DFT results

1. L12 Ni3Ge, +2.4% uniaxial strain along [111]: PBEsol (remark: doubtful) resistivity from phonons at 300 K (in the basal plane) 38.06 μΩ cm, resistivity from phonons at 300 K (along c) 41.02 μΩ cm, electron-phonon coupling constant λ 0.105, electrons' mean free path at 300 K 11.84 nm
2. Nb2CAs MAX phase [#194]: PBEsol resistivity from phonons at 300 K (in the basal plane) 18.95 μΩ cm, resistivity from phonons at 300 K (along c) 14.28 μΩ cm, electron-phonon coupling constant λ 0.422, electrons' mean free path at 300 K 7.616 nm [expt.: resistivity = 130 μΩ cm (211 MAX phase, 300 K)]
3. Ti2AlN [P63/mmc]: PBEsol resistivity from phonons at 300 K (in the basal plane) 16.56 μΩ cm, resistivity from phonons at 300 K (along c) 22.42 μΩ cm, electron-phonon coupling constant λ 0.266, electrons' mean free path at 300 K 8.685 nm [expt.: resistivity = 25 μΩ cm (ceramic), resistivity = 25 μΩ cm (300 K, residual resistivity ratio 8.6)]
4. Pt2Al3 [P-3m1], +1% uniaxial strain along [0001], other dimensions held: PBEsol resistivity from phonons at 300 K (in the basal plane) 5.443 μΩ cm, resistivity from phonons at 300 K (along c) 9.774 μΩ cm, electron-phonon coupling constant λ 0.172, electrons' mean free path at 300 K 28.78 nm
5. tetragonal TaW [#129], 2 + 2 superlattice: PBEsol resistivity from phonons at 300 K (in the basal plane) 4.954 μΩ cm, resistivity from phonons at 300 K (along c) 5.450 μΩ cm, electron-phonon coupling constant λ 0.278, electrons' mean free path at 300 K 14.89 nm
6. β-LiAl [Fd-3m], -3% uniaxial strain along [111]: r2SCAN resistivity from phonons at 300 K (in the basal plane) 26.61 μΩ cm, resistivity from phonons at 300 K (along c) 33.78 μΩ cm, electron-phonon coupling constant λ 0.214, electrons' mean free path at 300 K 18.76 nm [expt.: unstrained LiAl (Fd-3m): resistivity = 21 μΩ cm (295 K); unstrained LiAl (NaTl type, Fd-3m): resistivity = 10 μΩ cm (approximate value)]
7. WMoGeSi3 [P4mm]: PBEsol resistivity from phonons at 300 K (in the basal plane) 16.41 μΩ cm, resistivity from phonons at 300 K (along c) 11.11 μΩ cm, electron-phonon coupling constant λ 0.094, electrons' mean free path at 300 K 36.16 nm
8. epsilon-TiH2 [I4/mmm]: PBEsol (remark: doubtful) resistivity from phonons at 300 K (in the basal plane) 24.52 μΩ cm, resistivity from phonons at 300 K (along c) 22.58 μΩ cm, electron-phonon coupling constant λ 0.252 [expt.: TiH2 (Fm-3m): resistivity = 71 μΩ cm (polycrystal, 298 K, AC impedance at 10 Hz)]